Calculated properties

## tetragonal PtRh (P4/mmm)
GGA-PBEsol results
unit-cell edge length a: 2.728 Å
c: 3.852 Å
mass density: 17.26 g/cm^3
average nearest-neighbor distance ⟨dNN⟩: 2.726 Å
min. internuclear distance: 2.726 Å

## hexagonal TaTe4W (P-6m2), Sb incorporated on the W sublattice (Sb_{W}), substituted fraction x = 1/4
rev-vdW-DF2 results
unit-cell edge length a: 3.696 Å
c: 13.72 Å
average nearest-neighbor distance at the 6-coordinate dopant site: 2.961 Å
relative change in volume per atom: 3.269 %

## trigonal HfNbS4 (P-3m1), Sc incorporated on the Hf sublattice (Sc_{Hf}), substituted fraction x = 1/4
r2SCAN+D3(BJ) results
unit-cell edge length a: 3.499 Å
c: 11.54 Å
average nearest-neighbor distance at the 6-coordinate dopant site: 2.526 Å
relative change in volume per atom: -1.629 %

## β-sodium disulfide (P6_3/mmc), P incorporated on the S sublattice (P_{S}), substituted fraction x = 1/16
GGA-PBE results
unit-cell edge length a: 4.528 Å
c: 10.33 Å
mean dopant–nearest-neighbour distance: 2.159 Å
relative change in volume per atom: 0.640 %

## rhombohedral AsClMg2 (R-3m)
GGA-PBE results
unit-cell edge length a: 4.009 Å
c: 18.97 Å
mass density: 2.999 g/cm^3
average nearest-neighbor distance ⟨dNN⟩: 2.724 Å
average distance from Cl to its 6 nearest neighbors: 3.002 Å

## alpha-tungsten monoboride (I4_1/amd)
r2SCAN meta-GGA results
unit-cell edge length a: 3.133 Å
c: 16.90 Å
mass density: 15.59 g/cm^3
average nearest-neighbor distance ⟨dNN⟩: 2.103 Å
min. internuclear distance: 1.887 Å
experiment: a = 3.115, c = 16.92 Å (α-MoB type, tetragonal), density 15.734 g/cm³ (X-ray density)

## Ga3Te2Se (Cm)
PBE+D3(BJ) results
unit-cell edge length a: 16.87 Å
lattice parameter b: 4.009 Å
c: 10.24 Å
interaxial angle β in the conventional cell: 103.6 °

## orthorhombic barium monosilicide (Cmcm)
GGA-PBE results
unit-cell edge length a: 5.042 Å
lattice parameter b: 12.12 Å
c: 4.148 Å
mass density: 4.334 g/cm^3
average nearest-neighbor distance ⟨dNN⟩: 2.957 Å
min. internuclear distance: 2.501 Å
experiment: a = 5.028, b = 11.929, c = 4.131 Å (diffraction, on the paper's own axes), density 4.433 g/cm³ (X-ray)

## rhombohedral ordered HgS0.5Te0.5 (R3m), Sb incorporated on the S sublattice (Sb_{S}), substituted fraction x = 1/7
r2SCAN meta-GGA results
unit-cell edge length a: 4.430 Å
c: 22.05 Å
average nearest-neighbor distance at the 4-coordinate dopant site: 2.720 Å
relative change in volume per atom: 1.515 %

## RuB2 (Pmmn), Co substituting for Ru, 1 in 8
r2SCAN meta-GGA results
unit-cell edge length a: 2.866 Å
lattice parameter b: 4.617 Å
c: 4.008 Å
average nearest-neighbor distance at the 8-coordinate dopant site: 2.123 Å
relative change in volume per atom: -1.581 %

## GaS (P63mc), Bi substituting for S (site 1 of 4), 1 in 24
PBE+D3(BJ) results
unit-cell edge length a: 3.599 Å
c: 31.42 Å
average nearest-neighbor distance at the 3-coordinate dopant site: 2.746 Å
relative change in volume per atom: 2.381 %

## GaAl2As3 (P3m1), Te substituting for As (next to 1 Al and 3 Ga), 1 in 12
r2SCAN meta-GGA results
unit-cell edge length a: 4.057 Å
c: 9.875 Å
average nearest-neighbor distance at the 4-coordinate dopant site: 2.681 Å
relative change in volume per atom: 2.768 %